Calculated properties

| Compound | Symmetry | Case | Method | Remark | Theoretical energy band gap [eV] | observed |
|---|---|---|---|---|---|---|
| MnPdPtO₆ | No. 163 | magnetic ordering: ferromagnetic | revPBE0 | - | 3.1 | - |
| Ti₃NP | No. 140 | - | DFT (r2SCAN) | - | 0.0 | - |
| PbMgSe₂ | No. 26 | - | DD-r2SCANH | - | 2.7 | - |
| Mg₁₂Zn₂In₃Ga | No. 174 | (101̄0) biaxial strain, ε = +1% | hybrid DFT (HSE06) | - | 0.0 | - |
| Zn4TaNbO9 | P3c1 | - | hybrid DFT (HSE06) | - | 4.5 | - |
| Y₃GaO₆ | No. 36 | at a pressure of 10 GPa | DFT (PBEsol) | - | 3.9 | Y3GaO6 (Cmc21) at ambient pressure: band gap = 5.49 eV (powder, UV-visible absorption) |
| TaW₃S₂Se₆ | No. 187 | - | HSE06+D3(BJ) | - | 0.0 | - |
| Cu₄P₃Te₄ | No. 2 | - | hybrid DFT (HSE06) | - | 1.2 | - |
| SnTe₂ | No. 186 | - | HSEsol | - | 0.0 | - |
| SrS₃ | No. 41 | +2.4% biaxial strain in (001), no Poisson relaxation | B3LYP | - | 2.6 | - |
| GeC | No. 156 | at a pressure of 2 GPa | DFT (LDA) | - | 2.1 | - |
| Ba₂NbO₄ | No. 139 | - | DFT (r2SCAN) | - | 0.0 | - |
| ZnPtO3 | Cmmm | - | DFT (PBEsol) | doubtful: the gap is so narrow that the bands may be crossed or inverted | 0.1 | - |
| ZrSn₂S₄Se₂ | No. 8 | +2.4% [010] uniaxial strain, lateral dimensions fixed | HSE06+D3 | - | 1.4 | - |
| β′-TaRu | - | -0.75% strain applied along the [001] axis | hybrid DFT (HSE06) | - | 0.0 | - |
| Ir₂Sn₂SeS | No. 7 | (010) biaxial strain, ε = +2.4% | DFT (LDA) | - | 0.5 | - |
| AgAuBr₄ | No. 12 | - | LDA (VWN) | - | 0.2 | - |
| Ba₂Cu₂ZnO₂S₂ | No. 139 | at the lattice parameters of Sr₂Cu₂ZnO₂S₂ | hybrid DFT (HSE06) | doubtful: two programs disagree under PBEsol | 2.6 | - |
| C₂H₈MnN₂O₄Te₂ | No. 14 | at a pressure of 8 GPa | B3PW91 | - | 2.8 | - |
| WPtNi2Al4 | R3m | +1.5% uniaxial strain along [11-20] | hybrid DFT (HSE06) | - | 0.0 | - |
| MoAl₈ | No. 139 | - | DFT (r2SCAN) | - | 0.0 | - |
| C₁₀H₆O₆ | No. 15 | - | r2SCAN+D3(BJ) | - | 2.5 | - |
| Cu₅AuSn₂ | No. 38 | (001) biaxial strain, ε = -2.25% | LAK | - | 0.0 | - |
| SbGa3Se6 | P21/m | - | N12-SX | - | 1.4 | - |
| Al₂H₂FBr₃ | No. 156 | - | HSE06+D3 | - | 2.2 | - |
| SO₂ | No. 225 | - | vdW-DF2 | - | 0.0 | - |
| CrMnAl | I4mm | - | hybrid DFT (HSE06) | - | 0.0 | - |
| Sc₇Ge₂Te₂ | No. 44 | -0.75% strain applied along the [001] axis | DFT (r2SCAN) | - | 0.0 | - |
| Sc2PSe | Pmmn | - | PBEsol+SOC | - | 0.0 | - |
| V4WC4N | R-3m | on the lattice of Ti4WC4N | TM | - | 0.0 | - |
| ZrTaNb | P3m1 | -3.6% biaxial strain in the (0001) plane | HSE12s | - | 0.0 | - |
| Nb₂SnVS₈ | No. 25 | - | HSE06+D3(BJ) | - | 0.0 | - |